Simulation summary

Formula; Symmetry; System; Method; Remark; Result; experimental value
C3H5N9; P-1, #2; biaxially strained by -1.5% in the (001) plane; HSEsol; -; "calculated smallest direct gap 4.739 eV; hole mass (harmonic mean over directions) 5.004 m_e"; -
AgLaKFrCl6; F-43m, #216; -; HSE06; -; "calculated smallest direct gap 5.513 eV; median energy of the optical transitions 10.41 eV"; -
W2CaBa3O6F8; P1, #1; -; HSE06; -; calculated smallest direct gap 5.377 eV; -
ordered SnSe0.5Te0.5; Pmn2_1, #31; uniaxial strain ∥ [100]: +1.6%; GW (G₀W₀@HSE06); -; calculated smallest direct gap 1.098 eV; -
C14H4Se12; P-1, #2; using the C14H4S12 cell parameters; HSEsol+SOC; -; calculated smallest direct gap 1.401 eV; -
ordered Ge0.5Si0.5O2; P-42_1m, #113; biaxially strained by +1.6% in the (001) plane; r²SCAN; -; calculated smallest direct gap 3.705 eV; -
C4H9N; P21/c; +4.5% shear strain between [100] and [010]; HSE06+D3; doubtful: the cell may not be fully relaxed; "calculated smallest direct gap 5.613 eV; hole mass (harmonic mean over directions) 3.334 m_e"; -
SnTlCsF6; P312, #149; -; PBEsol0; -; calculated smallest direct gap 7.032 eV; -
TiSn2O4; P4_2/mbc, #135; biaxially strained by +4.5% in the (001) plane; PBEsol; -; calculated smallest direct gap 1.262 eV; unstrained TiSn2O4 (P42/mbc): band gap 1.5 eV (powder, surface photovoltage spectroscopy)
SnBr4; C2/c, #15; at 8 gigapascals; SCAN0; -; calculated smallest direct gap 4.104 eV; -
BiLi2TlCl6; R-3, #148; -; HSE06; -; "calculated smallest direct gap 4.281 eV; hole mass (harmonic mean over directions) 0.850 m_e"; -
NbCu3Se3Te; R3m, #160; -; DD-RSH-CAM; -; "calculated smallest direct gap 2.939 eV; median energy of the optical transitions 5.513 eV"; -